{"formula": "WYN2", "sg": "P-1, no. 2", "xc": "HSE06", "calculated band gap [eV]": 0.47}
{"formula": "Be2ZnS3", "sg": "Fdd2, no. 43", "xc": "r²SCAN+rVV10", "shear modulus [GPa]": 55, "E [GPa]": 138}
{"formula": "Pt3Co3Ti2", "sg": "Pmmm, no. 47", "xc": "r2SCAN", "max. atomic moment [μB]": 1.65, "volume magnetization μ_0M [T]": 0.29, "abs(P(E_F)) [%]": 81, "ferromagnetic stabilization energy relative to the lowest competing magnetic order [meV per magnetic atom]": 54}
{"formula": "CoTiZr", "sg": "Imma, no. 74", "xc": "r2SCAN", "hyperbolic bandwidth [eV]": 0.00, "chroma √(a*² + b*²)": 2, "CIE L*": 81, "a*": 0.00, "yellowness (b*)": 2, "plasma energy (minimum over polarisation directions) [eV]": 3.11}
{"formula": "Sm3WO6Cl3", "sg": "P63/m", "case": "(21-30) surface", "xc": "r2SCAN", "remark": "perhaps lowered by a distortion", "surface energy [J m⁻²]": 0.62}
{"formula": "B2 NiMn", "xc": "r²SCAN+DMFT at 600 K with a fixed double counting, paramagnetic, with an assumed rate for phonons", "paramagnetic ρ_DMFT(600 K) [μΩ-cm]": 105}
{"formula": "Sn2ZrO6", "sg": "P-31m, no. 162", "xc": "r2SCAN", "incompressibility [GPa]": 202}
{"formula": "ordered Mg0.5Zn0.5Te0.5Se0.5", "sg": "R3m, no. 160", "xc": "r²SCAN+rVV10", "aa component of the lattice thermal conductivity tensor at room temperature (BTE with r2SCAN force constants) [W/m·K]": 15.03, "κ_ph(300 K) parallel to b from the Peierls–Boltzmann equation at the r²SCAN level [W/m·K]": 15.03, "c-axis lattice thermal conductivity at room temperature from the Boltzmann transport equation with r2SCAN [W/m·K]": 11.01, "κ-weighted median phonon MFP (r2SCAN, BTE, 300 K) [nm]": 111.3, "isotope-pure κ_ph at room temperature, averaged over directions (BTE, r2SCAN) [W/m·K]": 14.35, "Γ_4ph/Γ_total of heat-carrying phonons at room temperature (r2SCAN, BTE) [%]": 15.0}
{"formula": "Bi4In4K3", "sg": "I4/mmm, no. 139", "xc": "LDA", "V/N [Å^3/atom]": 34.6}
{"formula": "BiZn2VO6", "sg": "P-1", "xc": "r2SCAN", "static relative permittivity": 14.8}
{"formula": "Sr2CaWO6", "sg": "P21/c", "lab value": "band gap = 3.51 eV (double perovskite, powder, optical gap quoted from earlier work)", "xc": "HSE06", "calculated band gap [eV]": 4.65}
{"formula": "Heusler SnTiCo2", "sg": "Fm-3m, no. 225", "lab value": "volume = 13.96 Å³/atom (diffraction)", "xc": "r2SCAN", "V/N [Å^3/atom]": 13.9}
{"formula": "D022 Al3Ti", "xc": "r²SCAN, for the best-conducting or the mean polarisation", "remark": "above a zero of ε1 at 0.97 eV that is too damped to count", "lowest plasmon energy (best-conducting or mean polarization) [eV]": 16.70}
{"formula": "HgGa4Sb4Te", "sg": "Cm", "case": "temperature: 600, bands: hse06, doping: 19", "xc": "Boltzmann transport at a constant relaxation time (r²SCAN's bands fitted to HSE06's, with spin-orbit coupling)", "CRTA Seebeck coefficient α at 600 K for 10¹⁹ cm⁻³ electron doping [μV/K]": -130, "transport effective mass at an electron density of 10¹⁹ cm⁻³ and 600 K [mₑ]": 0.08, "N_v*K* (n-type, 10¹⁹ cm⁻³, 600 K)": 1.7, "doping-optimized n-type power factor at 600 K for a 10 fs scattering time [μW/(cm K²)]": 29.5, "best-axis power factor S²σ at optimal electron doping at 600 K for a relaxation time of 10 fs [μW/(cm K²)]": 31.9, "n-type PF_best/PF_worst at 600 K and the optimal doping for the best axis": 1.1}
{"formula": "ordered Ba0.5Sr0.5O", "sg": "R-3m, no. 166", "xc": "vdW-DF3-opt2", "magnetic moment [μ_B/atom]": 0.00}
{"formula": "AgSb4Te7", "sg": "P-3m1, no. 164", "xc": "HSE06+D3", "magnetic moment [μ_B/atom]": 0.00}